{"compound": "NiSe (nickel selenide)", "space_group": "Fm-3m", "method": "LDA (VWN)", "density of states within about 0.4 eV of the Fermi level [states/eV per atom]": 0.754}
{"compound": "ordered FeAl1.5Ga0.5", "space_group": "C2", "system": "-1% (001) biaxial strain", "method": "r²SCAN", "remark": "without LO-TO splitting", "highest zone-center phonon frequency [cm-1]": 499}
{"compound": "GeSe2 (germanium diselenide)", "space_group": "P3121", "method": "r²SCAN", "lowest optical phonon at the zone centre (negative if imaginary) [cm⁻¹]": 30.46}
{"compound": "Cu4NbZn", "space_group": "F-43m", "system": "using the MgNbCu4 cell parameters", "method": "PET-OMat-S (machine-learned potential)", "remark": "without LO-TO splitting", "highest zone-center phonon frequency [cm-1]": 329}
{"compound": "GaCuV2", "space_group": "Pmmm", "method": "PBEsol", "lowest optical phonon at the zone centre (negative if imaginary) [cm⁻¹]": 134.7, "electron-phonon coupling constant λ": 0.457, "electrons' mean free path at 300 K [nm]": 4.934}
{"compound": "orthorhombic platinum monogermanide", "method": "HSE06", "volume [Å³/atom]": 16.3, "expt.": "volume 16.14 Å³/atom (diffraction)"}
{"compound": "Zn2LaSrSi2", "space_group": "P-3m1", "method": "r²SCAN", "formation energy [eV/atom]": -0.62}
{"compound": "AgCs5I4", "space_group": "I4/mmm", "method": "PBEsol", "bulk modulus [GPa]": 9}
{"compound": "Al3ZnSc3Si2", "space_group": "P-62m", "method": "PET-OMat-S (machine-learned potential)", "volume [Å³/atom]": 17.4}
{"compound": "La2CuN2", "space_group": "I4/mmm", "method": "r2SCAN+D3(BJ)", "volume [Å³/atom]": 17.1}
{"compound": "NiCu2W", "space_group": "I4/mmm", "method": "PBEsol", "volume [Å³/atom]": 12.1}
{"compound": "Au4SnSiS6", "space_group": "Cm", "method": "r²SCAN", "volume [Å³/atom]": 25.4}
{"compound": "Ni4RhNb", "space_group": "F-43m", "method": "HSE06", "density of states within about 0.4 eV of the Fermi level [states/eV per atom]": 0.633}
{"compound": "GaB4P4Sb", "space_group": "I-4", "method": "r²SCAN", "elastic constant C13 [GPa]": 73.42, "elastic constant C33 [GPa]": 261.1, "elastic constant C44 [GPa]": 142.0, "Poisson's ratio (Hill average)": 0.157, "Vickers hardness (empirical estimate) [GPa]": 18.09, "longitudinal speed of sound in a polycrystal [km/s]": 8.397}
{"compound": "ordered Si0.5Ge0.5", "space_group": "Fmmm", "method": "LDA", "lowest optical phonon at the zone centre (negative if imaginary) [cm⁻¹]": 102.4}
{"compound": "GeHfO4", "space_group": "Cmmm", "method": "PBEsol", "hole mass (harmonic mean over directions) [m_e]": 1.647, "shear modulus (Hill average) [GPa]": 114.2, "Young's modulus (Hill average) [GPa]": 293.3, "Poisson's ratio (Hill average)": 0.284, "longitudinal speed of sound in a polycrystal [km/s]": 6.904}